Computed values

| compound | symmetry | system | measured | functional | remark | result |
|---|---|---|---|---|---|---|
| Nb₅W₃ | P4/mmm, no. 123 | - | - | DFT-LDA | - | volume 16.6 Å³/atom |
| Ti2CN | Pmma | - | - | r2SCAN+SOC | - | density of states within about 0.2 eV of the Fermi level 0.419 states/eV per atom |
| Ta2AlSn3 | Fmm2 | - | - | DFT-LDA | - | density of states within about 0.4 eV of the Fermi level 0.540 states/eV per atom |
| thorianite (ThO₂) | - | - | band gap = 5.5 eV (approximate) | DD-RSH-CAM | - | calculated smallest direct gap 7.461 eV |
| 1T-HfS₂ | - | uniaxially strained by -3% along [112̄0] | unstrained HfS2 (1T layered, P-3m1): band gap = 2.0 eV | GW (G0W0@LDA) | - | calculated band gap 1.79 eV |
| MnTeF | P3m1, no. 156 | - | - | DFT-LDA | not the ground state; without LO-TO splitting | top optical phonon 271 cm-1 |
| ZnAl₂Se₃Te | P1, no. 1 | - | - | DFT (r2SCAN) | - | static permittivity 8.7 |
| Tl₂CuSbS₄ | I4̄2m, no. 121 | - | - | DFT (PBEsol) | without LO-TO splitting | top optical phonon 314 cm-1 |